Calculated properties

FeS, sheet by DFT-PBEsol (remark: doubtful: the cells may be in different spin or electronic states, so their differences needn't come from the stated change) -> average nearest-neighbor distance 2.147 Å, geometric thickness (center to center of the outermost atoms) 2.425 Å, a-axis lattice constant 3.542 Å, avg. NN distance at the S site (4 neighbors) 2.147 Å
trigonal Zn5Fe5CdCa [P3m1] by MACE-MPA-0 (machine-learned potential) -> Voigt–Reuss–Hill shear modulus 37.96 GPa, Hill-averaged Young's modulus 97.65 GPa, C11 121.1 GPa, C12 50.85 GPa, C13 49.07 GPa, C33 147.3 GPa
monoclinic PtHfS4 [P2/m], +1.6% (001) biaxial strain, out-of-plane dimension fixed by LDA (VWN) -> directional harmonic mean hole mass ⟨1/m_h*⟩⁻¹ 0.576 m_0
hexagonal InRhLa [P-62m] by DFT-PBE -> theoretical band gap 0.00 eV
Ce3ZrO8 [C2/m], -0.75% biaxial strain in the (100) plane by DFT-PBEsol -> ΔE vs. the undeformed cell 1.159 meV per atom, avg. in-plane stress (+ = tension) -2.025 GPa
tetragonal SnNbPb2O6 [P4mm] by DFT-PBEsol -> volume 14.3 Å3/atom
GaAs by DFT (LDA) -> theoretical band gap 0.49 eV [experimental value: band gap = 1.42 eV (zincblende, 300 K, spectroscopic ellipsometry)]
Li2FeCoO4 [C2/m] by DFT-r2SCAN -> net spin moment 0.62 μB/atom
orthorhombic TiZrCa2O6 [Amm2] by DFT-PBEsol -> theoretical band gap 2.98 eV
rhombohedral SnGeSe2 [R-3m], [1-100] axis strained uniaxially by -0.75% by DFT (LDA) -> volume 24.0 Å3/atom
hexagonal BiCd3PAs2 [P-6m2] by DFT (LDA) -> ΔH_f 0.17 eV/atom
filled skutterudite Fe4CeP12 by DFT (LDA) -> volume 13.3 Å3/atom
hexagonal Ir4GeSi [P-6m2], P = 6 GPa by DFT-PBEsol -> theoretical band gap 0.00 eV
orthorhombic SnTe [Cmcm] by rev-vdW-DF2 (remark: doubtful) -> density of states N(E) averaged over approximately E_F ± 0.2 eV 0.033 states/eV per atom
Sn2GeSi2 [Imm2] by DFT-r2SCAN -> a-axis lattice constant 4.152 Å, length of lattice vector b 4.206 Å, length of lattice vector c 29.91 Å, mass density 4.657 g/cm^3, average nearest-neighbor distance 2.510 Å, minimum first-shell coordination distance d_min of Sn 2.585 Å
RbScHf2O6 [Amm2] by DFT-PBE -> ΔH_f -3.11 eV/atom